DFT results

Formula  Space group  System  Functional  Remark  Result  expt.
zinc-blende gallium arsenide  F-43m  -2.4% axial strain in the [110] direction  DFT-LDA  -  volume 21.8 Å³/atom  unstrained GaAs (F-43m): volume 22.59 Å³/atom (diffraction)
δ′-niobium nitride  -  -1% (0001) biaxial strain  SevenNet-0 (machine-learned potential)  -  lowest optical phonon at the zone centre (negative if imaginary) 114.0 cm⁻¹  -
Ge5Sn  I-4m2  -  PET-OMAD-S (machine-learned potential)  -  volume 24.7 Å³/atom  -
delta-titanium hydride  Fm-3m  -  DFT (PBEsol)  -  density 3.954 g/cm³; mean distance to the nearest neighbour 1.895 Å; lattice constant a 4.376 Å; mean distance from the Ti site to its 8 nearest neighbours 1.895 Å  density 3.75 g/cm³ (fcc), a = 4.475 Å (cubic, 300 K)
CuAu-ordered AlGaN2  -  +1.6% (001) biaxial strain  LAK  -  hole mass (harmonic mean over directions) 0.583 m_e; energy relative to the unstrained cell 4.044 meV/atom; mean in-plane stress, positive in tension 4.505 GPa  -
AlBP2  P3m1  +3% axial strain in the [1-100] direction  DFT (PBEsol)  -  shear modulus (Hill average) 69.11 GPa; Young's modulus (Hill average) 168.7 GPa; energy relative to the unstrained cell 7.732 meV/atom; uniaxial stress, positive in tension 5.162 GPa; Poisson's ratio (Hill average) 0.220  -
hcp yttrium  -  -  PET-OMAD-S (machine-learned potential)  -  volume 31.3 Å³/atom  volume 33.79 Å³/atom (diffraction)
Bi2LaSr3  Immm  -  DFT (r2SCAN)  -  mean distance from La to its 5 nearest neighbours 3.492 Å  -
Al2PSb  P-4m2  -  DFT (PBEsol)  -  volume 24.4 Å³/atom  -
Al3PSb2  I-4m2  -  DFT (PBEsol)  without LO-TO splitting  highest zone-center phonon 380 cm-1  -
D022 TaNi3  I4/mmm  -  DFT (PBEsol)  -  resistivity times mean free path, ρλ (in the basal plane) 12.30 10⁻¹⁶ Ω m²; resistivity times mean free path, ρλ (along c) 15.72 10⁻¹⁶ Ω m²  -
bcc molybdenum  -  [110], [001] shear strain component = +3%  DFT (PBEsol)  -  resistivity at 300 K 5.3 μΩ cm  unstrained Mo (Im-3m): resistivity 5.2 μΩ cm (293 K)